First-principles data

Calculations on N substituting for O in MgSeO4 [I-4] (1 in 16) with r²SCAN (remark: doubtful) yield a computed largest gap near EF of 2.122 eV.
Calculations on molybdenum on the arsenic site (MoAs) (6-fold site) in monoclinic As2Te3 (12.5% Mo doping) with rMS-RPBEl yield a total spin magnetic moment of the cell of 3.002 Bohr magnetons and a highest spin moment of any atom of 2.182 Bohr magnetons.
Calculations on cobalt on the vanadium site (Co_V) in alpha-VSr2O4 [I4/mmm, no. 139] (1/5 substitution) with r²SCAN (remark: doubtful: the run may have ended in a false, metastable or unconverged electronic or spin state) yield a length of lattice vector a of 3.820 Å, a cell length c of 12.60 Å, a mean distance between the dopant and its 6 nearest neighbours of 2.010 Å and an atomic volume change ΔΩ/Ω0 of 0.497 %.
With LDA, we obtain for a neutral vacant rhodium site (VRh) in tetragonal RhRu3Y4 [P4/mmm, no. 123] (supercell of 32 atoms) a D(E) averaged from about 0.4 eV below to about 0.4 eV above EF of 0.791 states/eV per atom.
With BLYP, we obtain for a neutral vacant magnesium site (VMg) (next to 1 In and 11 Mg) in tetragonal InMg8 [I4/mmm, no. 139] (supercell of 27 atoms) a D(E) averaged from about 0.4 eV below to about 0.4 eV above EF of 0.438 states/eV per atom.
In the lab, TaS2 (Fmm2) shows a volume of 35.06 Å³/atom (diffraction). Calculations on tetragonal TaS2 [P42/mnm, no. 136] with PBEsol yield a V/N of 19.7 Å3/atom.
With PBEsol, we obtain for the (100) face of monoclinic AuTlI6 [C2/m, no. 12] (14.7 Å thick) a computed energy gap of 0.45 eV.
With PBEsol, we obtain for tetragonal AuCuCs2Cl2Br4 [I4/mmm, no. 139] a ΔEf of -1.12 eV atom⁻¹.
With PBEsol, we obtain for orthorhombic GaCo5C2 [Immm, no. 71] (remark: not the ground state) a compression modulus of 257 GPa.
With r²SCAN+D3(BJ), we obtain for a sheet of monoclinic CdSbI [P21/m, no. 11] (1 ML) a cleavage energy of 0.19 J/m².
With PBEsol, we obtain for the (11-20) surface of Hf2ZnN [R-3m] (9.6 Å film) a specific surface energy of 2.18 J/m².
Calculations on Hg3Zn2Te5 [C2] with SevenNet-l3i5 (machine-learned potential) yield a lowest optical phonon frequency at Γ (imaginary shown as negative) of 23.23 cm-1.
With r²SCAN, we obtain for neutral antisite niobium on the chromium sublattice (NbCr) in tetragonal CrNb2 [I4/mmm, no. 139] (supercell of 27 atoms) a D(E) averaged from about 0.4 eV below to about 0.4 eV above EF of 1.072 states/eV per atom.
Calculations on Au substituting for Pd in B2 PdCu [Pm-3m] (1 in 16) with r²SCAN+SOC (remark: doubtful) yield a D(E) averaged from about 0.4 eV below to about 0.4 eV above EF of 0.725 states/eV per atom.
With MACE-MPA-0 (machine-learned potential), we obtain for the (110) face of cubic GaAuCa2 [Fm-3m, no. 225] (5.1 Å thick) a specific surface energy of 0.50 J/m².
With WC, we obtain for the (100) face of tetragonal GaAu2LaSi [P4/nmm, no. 129] (10.8 Å thick) a D(E) averaged from about 0.2 eV below to about 0.2 eV above EF of 0.501 states/eV per atom.
With r²SCAN, we obtain for the (11-20) face of rhombohedral GaZnRu2Sc4 [R-3m, no. 166] (9.1 Å thick) a WF of 3.76 eV.
Calculations on TiRu2Ni3Al4 [P4mm] with BLYP (remark: doubtful: it includes the strain energy of another functional's geometry) yield a ΔEf of -0.64 eV atom⁻¹.
Calculations on Ru2Ni3Si5 [Cmmm] with r²SCAN yield a compression modulus of 231 GPa.
With r²SCAN, we obtain for potassium on the strontium site (KSr) in tetragonal SnGa4Pt3Sr2 [P-4m2, no. 115] (1/8 substitution) (remark: doubtful) a substitution energy E_sub of 1.78 eV.
With PBEsol, we obtain for trigonal CuNi2Ru2 [P-3m1, no. 164] a V/N of 12.0 Å3/atom.
With r²SCAN+rVV10, we obtain for the (110) face of tetragonal NiCoRu [I4mm, no. 107] (10.8 Å thick) a net magnetic moment μ of 1.27 μ_B/atom.
With PBEsol, we obtain for CaInO2Cl [C2/m] a compression modulus of 50 GPa.
Calculations on monoclinic PdCsTe [C2/m, no. 12] with SevenNet-0 (machine-learned potential) yield a ΔEf of -0.74 eV atom⁻¹.